Calculated properties

compound & symmetry & system & functional & volume [Å³/atom] & experiment \\
\hline
Pd5InSb & P4/mmm & - & PET-OMAD-S (machine-learned potential) & 17 & - \\
Ga7P2N2Sb3 & R3m & - & r2SCAN & 21 & - \\
hexagonal-diamond Ge & - & - & LDA & 22 & Ge (Fd-3m): volume = 22.63 Å³/atom (diffraction) \\
AuCuRb$_{2}$Cl$_{2}$Br$_{4}$ & I4/mmm, No. 139 & at a pressure of 1.5 GPa & PBEsol & 27 & - \\
MgCu$_{2}$SiSSe$_{3}$ & Cm, No. 8 & - & PBEsol+U & 21 & - \\
InV$_{5}$C$_{2}$ & Immm, No. 71 & - & r2SCAN & 12 & - \\
In$_{2}$ZnNb$_{3}$ & P4/mmm, No. 123 & at a pressure of 12 GPa & r2SCAN & 17 & - \\
LiBGeO$_{4}$ & I$\bar{4}$, No. 82 & - & PBEsol & 10 & volume = 9.99 Å³/atom (diffraction) \\
YGaIn$_{2}$N$_{4}$ & Amm2, No. 38 & - & r2SCAN-L & 15 & - \\
InAlPSb & P3m1 & - & SevenNet-l3i5 (machine-learned potential) & 29 & - \\
Bi$_{4}$Ga$_{4}$CdSe & R3m, No. 160 & at a pressure of 6 GPa & r2SCAN & 28 & - \\
SnHgLi$_{2}$S$_{2}$Se$_{2}$ & Fmm2, No. 42 & - & r2SCAN & 24 & - \\
CuAuBr$_{6}$ & R$\bar{3}$, No. 148 & biaxially strained by -3% in the (0001) plane & GAM & 29 & - \\
In$_{4}$Ni$_{2}$Pt & R$\bar{3}$m, No. 166 & - & SevenNet-l3i5 (machine-learned potential) & 20 & - \\
InNaAs & P$\bar{1}$, No. 2 & - & PBEsol & 25 & - \\
Co2Pt3Ni2 & Cm & - & PBEsol & 13 & - \\